Calculated properties

1. In5N3As2 (R3m): r²SCAN theoretical band gap 0.00 eV
2. tetragonal Pd₂Cu₂Zn (I4/mmm), on the lattice of Pd2Au2Zn: SCAN theoretical band gap 0.00 eV
3. monoclinic ordered Cd₀.₇₅Zn₀.₂₅O (Pm): HSE06 theoretical band gap 1.08 eV [experiment: Cd0.75Zn0.25O (alloy, Fm-3m): optical gap 2.8 eV]
4. rhombohedral Ba₂AgN (R3m): r²SCAN-L theoretical band gap 0.61 eV
5. CsAgTe (P-6m2): MN15-L theoretical band gap 0.53 eV
6. monoclinic NaSbSe₃ (C2/m), on the lattice of NaPSe3: HSE06 theoretical band gap 1.43 eV
7. tetragonal TiCu₄Al₃ (P4/mmm): LDA theoretical band gap 0.00 eV
8. rock-salt GaTe, -2% uniaxial strain along [111]: HISS+SOC theoretical band gap 0.00 eV [experiment: unstrained GaTe (monoclinic layered, C2/m): band gap 1.66 eV (photoluminescence)]
9. trigonal ZrPt₂SSe₅ (P3m1), +2.25% uniaxial strain along [0001], other dimensions held: r²SCAN+D3(BJ) (remark: doubtful: the gap is so narrow that the bands may be crossed or inverted) theoretical band gap 0.04 eV
10. tetragonal Pd₇In (I4/mmm), +1% uniaxial strain along [100]: LDA theoretical band gap 0.00 eV
11. rutile SnO2 (P42/mnm), -3% biaxial strain in the (110) plane, other dimensions held: HSE06 theoretical band gap 3.59 eV [experiment: SnO2 (P42/mnm): band gap 3.7 eV (n-type)]
12. tetragonal KMnSe₂ (I-4m2): HISS (remark: doubtful: it relaxed to a cell whose proportions differ from the given one's by over 8%) theoretical band gap 0.00 eV